DFT results

GGA-PBEsol predicts that Hf_Sc in ScAlGe (space group P4/nmm, tetragonal) (1 in 8) has an electronic DOS in a window of about ±0.4 eV centered on the Fermi energy of 0.461 states/eV per atom.
PET-OMat-S (machine-learned potential) gives a substitutional vanadium dopant in Au (space group Fm-3m, cubic) (1 in 27) a substitutional energy of 0.05 eV.
r²SCAN gives LaPtAuAl2 (space group P4/nmm) an E_f of -1.03 eV per atom.
GGA-PBEsol predicts that Ni_Zn (next to 1 Pd and 2 Zn) in Ba3Pd2Zn4 (space group C2/m, monoclinic) (1 in 12) has an electronic DOS in a window of about ±0.4 eV centered on the Fermi energy of 0.583 states/eV per atom.
HSE gives the (010) surface of HfZr2Ti2N5 (space group Immm) (8.9 Å film) an electronic DOS in a window of about ±0.2 eV centered on the Fermi energy of 0.455 states/eV per atom.
r2SCAN-L predicts that Se_P in In3NP2 (space group Imm2, orthorhombic) (1 in 10) has a theoretical HOMO-LUMO energy gap ΔEHL of 0.000 eV.
WC predicts that a (10-10) film of Pt (about 10 Å thick, with Rh for the outermost Pt) has an electronic DOS in a window of about ±0.2 eV centered on the Fermi energy of 1.760 states/eV per atom.
MS0 predicts that Ni_Fe in D019 Fe3Ge (space group P63/mmc, hexagonal) (5.56% Ni) has an electronic DOS in a window of about ±0.4 eV centered on the Fermi energy of 0.577 states/eV per atom, a spin polarization near the Fermi level of -11.76 %, a net μ_spin per cell of 40.55 μ_B and a largest atomic spin magnetic moment of 2.521 μ_B.
HISS predicts that Mo_Zn in kesterite-type Cu2ZnGeS4 (1 in 4) (remark: doubtful) has a theoretical largest spacing between adjacent energy levels near the Fermi level of 1.104 eV. In experiments on undoped Cu2ZnGeS4 (I-4), the band gap is 2.25 eV (single crystal, spectroscopic ellipsometry at room temperature).
GGA-PBEsol gives Mg4Co (space group C2/c, monoclinic) an E_f of 0.08 eV per atom.
GGA-PBEsol gives neutral O_i in Hf2CrSi2 (space group P4/mbm, tetragonal) (30-atom cell, from the pure elements) a formation enthalpy of -3.58 eV.
HSE12 predicts that IrSn (space group P-3m1, trigonal) has an electronic DOS in a window of about ±0.4 eV centered on the Fermi energy of 0.282 states/eV per atom.
GGA-PBEsol predicts that the (11-20) surface of Ba2PtGa (space group R3m) (4.5 Å film) has an electronic DOS in a window of about ±0.2 eV centered on the Fermi energy of 0.697 states/eV per atom.
rVV10 gives Sb substituting for Se in 1T-VSe2 (space group P-3m1) (1 in 18) a cell parameter a of 3.419 Å, a lattice constant c of 6.196 Å, a mean distance between the dopant and its 3 nearest neighbours of 2.831 Å and a volumetric strain based on volume per atom of 0.466 %.
GGA-PBEsol predicts that the (11-20) Fe3Co5 surface (space group P3m1, trigonal) (4.9 Å film) (remark: doubtful: the cells may differ in a second way, such as a distortion that only some of them made, so their differences needn't come from the stated change) has an electronic DOS in a window of about ±0.2 eV centered on the Fermi energy of 1.050 states/eV per atom, a spin polarization near the Fermi level of -69.22 % and a largest atomic spin magnetic moment of 2.922 μ_B.
AM05 predicts that the (001) surface of BaPdSn (space group P213) (10.6 Å film) has an electronic DOS in a window of about ±0.2 eV centered on the Fermi energy of 0.607 states/eV per atom.